1. cubic PbBaO3 in Pm-3m: PBE+U volume 16.5 Å³ per atom [experiment: PbBaO3 (C2/m): volume 15.47 Å³/atom (diffraction)]
2. trigonal Ge2SbGaTe5 in P3m1: LDA volume 26.3 Å³ per atom
3. orthorhombic Sr2LiGe3 in Pnnm, -3% uniaxial strain along [010]: MACE-MPA-0 (machine-learned potential) volume 25.0 Å³ per atom
4. ZnS in P63mc, +4.5% biaxial strain in the (0001) plane: GGA-PBEsol volume 20.4 Å³ per atom [experiment: unstrained ZnS (10-layer polytype, P63mc): volume 19.76 Å³/atom (diffraction)]
5. PbSi3Ge4 in Pmm2: GGA-PBEsol volume 23.3 Å³ per atom
6. tetragonal MnBaSb2 in I4/mmm: SevenNet-0 (machine-learned potential) volume 31.1 Å³ per atom [experiment: volume 31.22 Å³/atom (diffraction)]
7. orthorhombic SbB5P6 in Amm2: optB88-vdW volume 18.1 Å³ per atom
8. Li4Cd2SnGeS8 in Pm, at 2 GPa: GGA-PBEsol volume 20.7 Å³ per atom
9. trigonal Ta5Ti3C4 in P3m1, -2% biaxial strain in the (0001) plane: PET-OMat-S (machine-learned potential) volume 13.2 Å³ per atom
10. hexagonal Ni12Dy2P7 in P-6: GGA-PBE volume 12.4 Å³ per atom
11. rhombohedral Sc2LuTiO6 in R32: MACE-MPA-0 (machine-learned potential) volume 12.0 Å³ per atom
12. tetragonal KHF2 in I4/mcm, -0.75% uniaxial strain along [100]: LDA volume 12.1 Å³ per atom [experiment: unstrained KHF2 (I4/mcm): volume 13.68 Å³/atom (diffraction)]